HfSnS$_{2}$Te$_{2}$ (space group P3m1) (ε_[11-20] = +3%, uniaxial) was studied in r²SCAN+D3(BJ), where its lattice parameter a equals 3.837 Å, its density equals 6.150 g cm⁻³, its avg. NN distance r$_{NN}$ equals 2.676 Å, its smallest first-neighbour distance of sulfur equals 2.543 Å, its longest S–neighbour distance in the first coordination sphere equals 2.665 Å and its mean transverse strain ε$_{trans}$ equals -0.845 %. Within r2SCAN, Co2C (space group Pnnm) (-2.25% biaxial strain in the (001) plane) is found to have a lattice parameter a of 4.223 Å, a cell length b of 4.225 Å, a c-axis length of 2.911 Å, a density of 8.305 g cm⁻³, an avg. NN distance r$_{NN}$ of 1.845 Å and a smallest first-neighbour distance of carbon of 1.845 Å. Measurements on Co2C (Pnnm) find a = 4.465 Å (powder, on the paper's own axes). Measurements on unstrained Co2C (Pnnm) find a density of 7.76 g/cm³. TaPd$_{2}$ (space group C2/m) was studied in r2SCAN, where its lattice parameter a equals 4.794 Å, its cell length b equals 8.443 Å, its c-axis length equals 2.881 Å, its density equals 14.03 g cm⁻³, its avg. NN distance r$_{NN}$ equals 2.773 Å and its Ta–neighbour distance averaged over the 12 closest atoms equals 2.800 Å. Within r2SCAN, VMnGa (space group I4mm) (-0.75% uniaxial strain along [001]) is found to have a lattice parameter a of 2.973 Å, a c-axis length of 8.456 Å, a density of 7.801 g cm⁻³, an avg. NN distance r$_{NN}$ of 2.459 Å, a smallest first-neighbour distance of gallium of 2.578 Å and a longest Ga–neighbour distance in the first coordination sphere of 2.973 Å. Within r2SCAN, ZrTi$_{2}$CuIn$_{2}$ (space group I4/mmm) is found to have a lattice parameter a of 4.236 Å, a c-axis length of 24.53 Å, a density of 7.246 g cm⁻³ and an avg. NN distance r$_{NN}$ of 2.872 Å. ScAu4Zn (space group P-1) was studied in r2SCAN, where its lattice parameter a equals 3.582 Å, its cell length b equals 5.008 Å, its c-axis length equals 6.591 Å, its density equals 14.24 g cm⁻³, its avg. NN distance r$_{NN}$ equals 2.767 Å and its Sc–neighbour distance averaged over the 10 closest atoms equals 2.883 Å. Within r2SCAN, YZn2Ge (space group P4/mmm) (+2.4% biaxial strain in the (001) plane) is found to have a lattice parameter a of 4.220 Å, a c-axis length of 4.329 Å, a density of 6.297 g cm⁻³, an avg. NN distance r$_{NN}$ of 2.984 Å, a smallest first-neighbour distance of germanium of 2.984 Å and a longest Ge–neighbour distance in the first coordination sphere of 3.023 Å. Within r2SCAN, MgTiIrRh (space group F-43m) is found to have a lattice parameter a of 6.149 Å, a density of 10.49 g cm⁻³ and an avg. NN distance r$_{NN}$ of 2.662 Å.